- HfVS4 [No. 164], -1% biaxial strain in the (0001) plane: PBE+D3(BJ) calculated band gap 0.00 eV
- Ag2CoAl [P4/mmm], at 2 GPa: WC Fermi-surface average of vF 3.154 10⁵ m/s
- CuP2SbSe6 [No. 5]: r2SCAN+D3(BJ) calculated direct band gap 1.180 eV
- cubic perovskite PbSnO3, at 5 GPa: DFT-LDA average volume per atom 12.8 A^3/atom; vs observed: PbSnO3 (Fd-3m) at ambient pressure: volume = 15.39 Å³/atom (diffraction)
- cubic perovskite KMgF3 [Pm-3m], +1% biaxial strain in the (110) plane, other dimensions held: GGA-PBE calculated band gap 6.83 eV
- rock-salt MgSe [No. 225], +0.75% uniaxial strain along [110]: GW (G₀W₀@PBE) calculated band gap 2.75 eV; vs observed: unstrained MgSe (zinc blende, F-43m): band gap = 4.05 eV (300 K)
- fluorite-type CuAl2: GGA-PBE Debye temperature derived from elastic moduli 480.2 K; vs observed: CuAl2 (I4/mcm): Debye temperature = 402 K (single crystal, from elastic constants, pulse-echo-overlap elastic constants at 4.2 K)
- Fe6CoPt [P4/mmm], -1% uniaxial strain along [110]: MACE-MPA-0 (machine-learned potential) energy difference ΔE with respect to the unstrained lattice 0.494 meV per atom, uniaxial stress (+ tensile, − compressive) -1.297 GPa
- Fe2PAsSe6 [Cm]: TPSS density of states within about 0.2 eV of the Fermi energy 0.618 states/eV per atom
- WReSe2Te2 [No. 156]: optB88-vdW formation energy -0.02 eV per atom
- Ba2PbSnO6 [No. 87], at 6 GPa: GLLB-SC (remark: doubtful) hole effective mass (harmonic mean over directions) 0.628 m₀
- NbW6 [No. 12], +3% biaxial strain in the (001) plane, other dimensions held: WC density of states within about 0.2 eV of the Fermi energy 0.390 states/eV per atom
- CoNi3Si8 [C2/m]: GGA-PBEsol d_min(Ni–first shell) 2.303 Å, longest Ni bond length in the first coordination shell 2.343 Å
- Ni2AuAlSb2 [No. 160], -2.4% biaxial strain in the (0001) plane: r2SCAN+rVV10 density of states within about 0.2 eV of the Fermi energy 0.357 states/eV per atom
- ordered CdS0.5Se0.5 [No. 156], -4.5% biaxial strain in the (0001) plane: DFT-LDA lowest zone-center optical phonon frequency (negative if imaginary) 30.18 cm-1
- ScRuP [P-62m], +2% biaxial strain in the (0001) plane: DFT-LDA density of states within about 0.2 eV of the Fermi energy 0.361 states/eV per atom